| formula | symmetry | system | measured | method | remark | result |
|---|---|---|---|---|---|---|
| β-Ga₂Se₃ | Cc | based on the r2SCAN crystal structure | band gap 1.98 eV (β, 300 K, electrical) | HSE06 | - | computed direct gap E_g^dir 2.11 eV |
| orthorhombic CuGeO3 | Pmma | - | electronic permittivity 3.5 (along x) | PBE+D3 | - | electronic contribution to the dielectric constant 5.65 |
| perovskite DyFeO₃ | - | based on the r²SCAN + U crystal structure | size of the birefringence 0.034 (orthorhombic perovskite, at 633 nm) | HSE06 | on the structure from r²SCAN+U, of the electrons alone, at long wavelengths | RI 2.23; optical birefringence 0.0522 |
| spinel CdCr₂O₄ | - | - | - | PBEsol | - | highest zone-center phonon frequency with LO-TO splitting 663 cm^-1 |
| awaruite (FeNi₃) | - | - | C11 250.8 GPa (rectangular parallelepiped resonance), C12 153.8 GPa (rectangular parallelepiped resonance) | rVV10 | - | polycrystalline shear modulus G 94.2 GPa; isotropic Young's modulus 243 GPa; isotropic Poisson's ratio 0.292; elastic stiffness coefficient c11 274 GPa; elastic stiffness coefficient c12 156 GPa; elastic stiffness coefficient c13 156 GPa |
| ilmenite CoTiO₃ | - | - | formation enthalpy -291.5 kcal/mol (298 K) | PBEsol | - | formation energy from the elements -2.13 eV atom⁻¹ |
| Ba₅In₄Te₄S₇ | Imm2 | - | volume 31.43 Å³/atom (293 K, diffraction) | revTPSS | - | mean atomic volume 31.8 Å^3/atom |
| Sr₂CuO₂Br₂ | I4/mmm | - | a = 3.991, c = 17.136 Å (diffraction) | PBE0 | - | a-axis lattice constant 3.973 Å; cell parameter along the c axis 18.898 Å |
| Sr2Co2O5 | Ima2 | - | - | optB86b-vdW | - | polycrystalline shear modulus G 49.9 GPa; isotropic Young's modulus 130 GPa; isotropic Poisson's ratio 0.302; elastic stiffness coefficient c11 162 GPa; elastic stiffness coefficient c12 90.5 GPa; elastic stiffness coefficient c13 84.4 GPa |
| Ca12Al14O33 | I-4 | - | - | HSE06+D3 | the highest polar mode's | long-wavelength transverse optical (TO) phonon frequency 954 cm^-1 |
| InBr | Cmcm | - | smallest direct gap 2.33 eV (2 K, polarised reflection) | r2SCAN | - | computed direct gap E_g^dir 1.64 eV |
| T′-Nd₂CuO₄ | I4/mmm | - | highest zone-centre phonon 510 cm⁻¹ (single crystal, 300 K, infrared reflectance) | revTPSS | without LO-TO splitting | ω_max(Γ) 506 cm^-1 |